Simulation summary

We ran r2SCAN-L on Sr2SSe in R3m and found that its volume is 29.1 Å³/atom.
When rock-salt cadmium monoxide (-1.5% biaxial strain in the (110) plane) is calculated with PET-OMAD-S (machine-learned potential), the volume is 12.8 Å³/atom. Measurements on unstrained CdO (Fm-3m) find a volume of 12.94 Å³/atom (diffraction).